Formula  Symmetry  System  observed  Theory  Remark  Result
MoN  P63/mmc  (10-10) surface plane, d_slab = 5.0 Å  -  PBE  -  average nearest-neighbour interatomic distance 2.078 angstrom; film thickness measured between the outermost atomic centers 3.873 angstrom; shortest interatomic distance 2.063 angstrom
ZrSeTe  P3m1  neutral Se vacancy, 27-atom cell  -  PBE+D3(BJ)  -  mean outward NN displacement Δr around the defect 0.292 angstrom; maximum host-atom displacement 0.293 angstrom
L11 NiCu  R-3m  -  -  LDA  -  magnetic moment 0.00 μB/atom
MgZnSi2O6  R3  -  -  PBE  -  V/N 9.2 Å3/atom
PdAg2  C2/m  (100) surface plane, d_slab = 8.5 Å  -  PBEsol  -  average nearest-neighbour interatomic distance 2.744 angstrom; film thickness measured between the outermost atomic centers 6.999 angstrom; shortest interatomic distance 2.717 angstrom
HfNbS4  P2/m  -  -  rev-vdW-DF2  -  density of electronic states g(E) within roughly 0.2 eV on either side of the Fermi level 0.398 states/eV per atom; Voigt–Reuss–Hill shear modulus 33.24 GPa; polycrystalline Young's modulus (Hill) 80.56 GPa; Poisson's ratio ν_H in the Hill approximation 0.212
L11 PdPt  -  Li_Pd center, substitution level 1/16  -  LDA  -  cell length a 2.726 angstrom; lattice constant c 13.42 angstrom; average distance from the dopant site to its 12 nearest neighbors 2.695 angstrom; change in average atomic volume -0.632 %
HfSnS2Se2  Cm  nanosheet, 1 monolayer  -  PBE+D3(BJ)  doubtful  work function 6.01 eV
HfTiSi2  Pmc21  (010) surface, 5.1 Å film  -  RPBE  -  calculated band gap 0.00 eV
Sc2In  P63/mmc  (10-10) surface, 8.6 Å film  -  PBEsol  -  density of electronic states g(E) within roughly 0.2 eV on either side of the Fermi level 0.992 states/eV per atom
ordered PtGe0.5Si0.5  Pmn21  (100) surface plane, d_slab = 7.2 Å  -  PBE  -  work function 4.78 eV
CuAu-type NaBi  -  V_Bi^× center, 32-atom cell, Bi-rich growth conditions  -  PBE  -  formation energy 0.75 eV
Ge7C  P-43m  -  -  PBE  -  ρ 5.234 g/cm3; average nearest-neighbour interatomic distance 2.258 angstrom; cell length a 5.486 angstrom; average distance d_avg from C to the 4 nearest atoms 2.133 angstrom; average distance d_avg from Ge to the 4 nearest atoms 2.419 angstrom
NiAgAl2  C2/m  (010) surface plane, d_slab = 4.3 Å  -  PBE  -  γ_surf 1.32 J/m^2
Mg2CdZn2Te5  Imm2  (010) surface plane, d_slab = 8.9 Å  -  LDA  doubtful: it includes the strain energy of another functional's geometry  γ_surf 0.42 J/m^2
SrMgO4  P21/c  -  -  PBE  -  V/N 12.5 Å3/atom
half-Heusler TiCoSb  F-43m  neutral Ti vacancy, 24-atom cell, from the pure elements  -  PET-OMat-S (machine-learned potential)  -  formation energy 3.53 eV
Sc2BiO4Br  P4/mmm  (101) surface plane, d_slab = 10.8 Å  -  PBEsol  -  γ_surf 0.51 J/m^2
rock-salt NbC  Fm-3m  (001) surface, 13.4 Å film  -  r2SCAN  -  density of electronic states g(E) within roughly 0.2 eV on either side of the Fermi level 0.320 states/eV per atom
InGaCuO4  R3m  -  -  PBEsol  -  maximum local spin moment 0.619 μB
ordered CdSe0.75Te0.25  P3m1  I_Se center (site 1 of 3), +2.4% biaxial strain in the (0001) plane, 1/12 doping  -  PBE  -  cell length a 4.568 angstrom; lattice constant c 14.56 angstrom; average distance from the dopant site to its 4 nearest neighbors 3.101 angstrom; change in average atomic volume 1.812 %
ZrO2  P42/nmc  (100) surface, 7.2 Å film  ZrO2 (phase not stated): electron affinity 2.5 eV  PBE0@PBE  -  electron affinity 1.35 eV
CoZnTe2  R3m  -  -  PBE  -  density of electronic states g(E) within roughly 0.2 eV on either side of the Fermi level 0.608 states/eV per atom; Fermi-surface average of v_F 3.641 10⁵ m/s; spin polarization P close to the Fermi level -6.01 %; maximum local spin moment 1.370 μB
α-quartz GeO2  P3121  (0001) surface plane, d_slab = 11.2 Å  -  HSE06@PBE  -  electron affinity 4.62 eV
GeSi2  P3m1  neutral Si vacancy (site 4 of 8), 48-atom cell  -  PW91  -  calculated E_LUMO − E_HOMO 0.000 eV
In6P4SbAs  Cm  -  -  PBE+D3  doubtful: it includes the strain energy of another functional's geometry  excess enthalpy over a mechanical mixture of Imm2 In3P2As and Imm2 In3P2Sb 3.344 meV/atom
In2O3  C2/m  (001) surface plane, d_slab = 6.6 Å  In2O3 (Ia-3): electron affinity 4.3 eV  vdW-DF2  -  electron affinity 6.10 eV
ordered InSe0.75S0.25  P3m1  Si_In center (site 3 of 4), substitution level 1/16  -  PBEsol+D3(BJ)  doubtful: the moment doesn't fit the electron count, so bands are partly filled on this k-mesh  net spin magnetic moment per cell 0.775 μB; maximum local spin moment 0.091 μB
NbMoB4  P6/mmm  -  -  SevenNet-l3i5 (machine-learned potential)  -  lowest ω_opt(Γ) (< 0 if imaginary) 92.97 cm⁻¹
vaesite (NiS2)  -  (001) surface plane, d_slab = 11.0 Å  -  LDA  -  density of electronic states g(E) within roughly 0.2 eV on either side of the Fermi level 0.670 states/eV per atom
ordered Ge0.5Si0.5O2  P-421m  (100) surface plane, d_slab = 8.6 Å  -  vdW-DF-C09  doubtful: it includes the strain energy of another functional's geometry  γ_surf 1.50 J/m^2
NaBiO2  I41/amd  -  NaBiO2 (C2/c): volume 15.60 Å³/atom (diffraction)  r2SCAN  -  V/N 14.7 Å3/atom